Y2Mn2CSi2 [C2/m] (at 1.5 gigapascals) was studied in r2SCAN meta-GGA (remark: without LO-TO splitting), where its top zone-centre optical mode equals 542 cm-1.

Within HSE06+BSE, Cs2NaAlBr6 [Fm-3m] is found to have a 589 nm refractive index with excitonic contributions included of 1.987.

Pb3S2Se [P-3m1] was studied in revTPSS, where its cell volume per atom equals 27 Å3/atom.

the La-In-Al-Sn compound LaInAlSn [Pmmm] was studied in r2SCAN meta-GGA, where its D_calc equals 6.469 g cm⁻³, its avg. NN distance r_NN equals 3.284 angstrom, its a-axis lattice constant equals 4.603 angstrom, its length of lattice vector b equals 4.686 angstrom, its cell length c equals 4.753 angstrom and its mean distance d_avg of the 12 nearest atoms from the Al site equals 3.310 angstrom.

Within Stillinger-Weber (force field), Cd3HgS2Te2 [R3m] is found to have a frequency of the lowest Γ-point optical mode (negative values denote imaginary frequencies) of 36.47 cm-1.

indium gallium aluminum nitride (InGaAlN3) [P3m1] was studied in DFT (PBEsol), where its electron band mass equals 0.13 m_e.

zinc-blende manganese mononitride was studied in DFT (PBEsol), where its average DOS within approximately ±0.2 eV of the Fermi level equals 0.578 states/eV per atom, its mean magnitude of the group velocity on the Fermi surface equals 1.407 10⁵ m/s, its VRH shear modulus G equals 21.64 GPa, its VRH Young's modulus equals 63.39 GPa, its elastic constant C11 equals 359.1 GPa and its elastic constant C12 equals 266.5 GPa.

Within r²SCAN+rVV10, Mg4STe2Se [Pm] (remark: doubtful) is found to have a harmonic average of the effective mass of holes over crystal directions of 0.471 m_e.

Within PET-OMAD-S (machine-learned potential), VMoSi2C4 [P3m1] (at 4 gigapascals) is found to have a frequency of the lowest Γ-point optical mode (negative values denote imaginary frequencies) of 97.97 cm-1.

Within PET-OMat-S (machine-learned potential), gold aluminum sulfide (AuAlS2) [P63/mmc] is found to have a formation energy per atom of -0.7 eV per atom.

Within PBEsol+DMFT, the Sc-Ni-Zn compound ScNi4Zn [F-43m] is found to have a maximum PM-phase persistent d-shell moment of 0.088 Bohr magnetons, a largest instantaneous d-electron local moment of 0.992 Bohr magnetons and a quasiparticle mass renormalisation of 1.508.

Within HSE06 hybrid DFT, B7N2P4As [R3m] is found to have a theoretical E_g (direct) of 1.431 eV and a harmonic average of the effective mass of holes over crystal directions of 0.330 m_e.

HfTi2Ru3Al6 [Imm2] was studied in MS2 (remark: doubtful: it includes the strain energy of another functional's geometry), where its formation energy per atom equals -0.5 eV per atom.

Within HSE06 hybrid DFT, titanium monoselenide (TiSe) [P63/mmc] is found to have a cell volume per atom of 17 Å3/atom. When it is measured, the volume is 17.06 Å³/atom (diffraction).

Within r2SCAN meta-GGA, strontium ruthenium hydride (Sr2RuH6) [Fm-3m] (remark: without LO-TO splitting) is found to have a top zone-centre optical mode of 1788 cm-1.

brookite (titanium dioxide) was studied in GFN1-xTB (tight binding) (remark: without LO-TO splitting), where its top zone-centre optical mode equals 743 cm-1. Experimentally, TiO2 (rutile, P42/mnm) has a highest zone-centre phonon of 826 cm⁻¹ (Raman).